Calculated properties

DFT-r2SCAN gives CsWAsO6 (P4122) a formation energy of -1.97 eV atom⁻¹.

DFT-r2SCAN gives tetragonal MgAu2Sn2 (#115) a formation energy of -0.18 eV atom⁻¹.

r2SCAN+rVV10 predicts that tetragonal YB2C2 (#127) has a formation energy of -0.56 eV atom⁻¹.

r2SCAN+rVV10 gives monoclinic Y3IrBr3 (#11) a formation energy of -1.58 eV atom⁻¹.

DFT-r2SCAN predicts that hexagonal CuBe3 (#194) has a formation energy of -0.07 eV atom⁻¹.

r2SCAN+rVV10 predicts that trigonal Sn2TeCl2 (#164) has a formation energy of -0.76 eV atom⁻¹.

DFT-r2SCAN gives monoclinic W2Te3O15 (#13) a formation energy of -1.47 eV atom⁻¹.

DFT-r2SCAN gives hexagonal LiMoN2 (#194) a formation energy of -0.64 eV atom⁻¹. When LiMoN2 (R3) is measured, the formation enthalpy is -390 kJ/mol (high-temperature calorimetry).

DFT-r2SCAN predicts that cubic Mg2PdHg (#225) has a formation energy of -0.46 eV atom⁻¹.

DFT-r2SCAN gives tetragonal KLu2Au3 (#123) a formation energy of -0.69 eV atom⁻¹.

DFT-r2SCAN predicts that tetragonal BiPt2O4 (#88) has a formation energy of -0.86 eV atom⁻¹.

r2SCAN+D4 gives orthorhombic RhTeCl (#59) a formation energy of -0.64 eV atom⁻¹.

DFT-r2SCAN gives cubic Cs2RbYF6 (#225) a formation energy of -3.57 eV atom⁻¹.

DFT-r2SCAN predicts that cubic RbPt2 (#227) has a formation energy of -0.12 eV atom⁻¹.

r2SCAN+rVV10 predicts that rhombohedral ZnBeSi2O6 (#148) has a formation energy of -2.70 eV atom⁻¹.

DFT-r2SCAN predicts that alpha-NaAlO2 (R-3m) has a formation energy of -2.76 eV atom⁻¹. In the lab, NaAlO2 (Pna21) shows a formation enthalpy of -1133 kJ/mol (298 K).

DFT-r2SCAN predicts that trigonal HfIrGe (#157) (without spin polarization) has a formation energy of -0.89 eV atom⁻¹.

DFT-r2SCAN gives tetragonal URh2Pd (#123) a formation energy of -0.65 eV atom⁻¹.

DFT-r2SCAN predicts that trigonal Cs2K4WO6 (#164) has a formation energy of -1.77 eV atom⁻¹.

rev-vdW-DF2 predicts that hexagonal In4TaMoS4 (#187) has a formation energy of -0.63 eV atom⁻¹.

DFT-r2SCAN gives Ga7Zr3N9 (P3m1) a formation energy of -0.97 eV atom⁻¹.

DFT-r2SCAN predicts that orthorhombic Ag2WO4 (silver tungstate) (#31) has a formation energy of -1.34 eV atom⁻¹. In experiments on Ag2WO4 (phase not stated), the formation enthalpy is -221.2 kcal/mol, or -1.37 eV/atom (298 K).

r2SCAN+rVV10 gives orthorhombic K2GaAs2 (#62) a formation energy of -0.62 eV atom⁻¹.

r2SCAN+rVV10 predicts that triclinic TlTaBr6Cl2 (#2) has a formation energy of -0.97 eV atom⁻¹.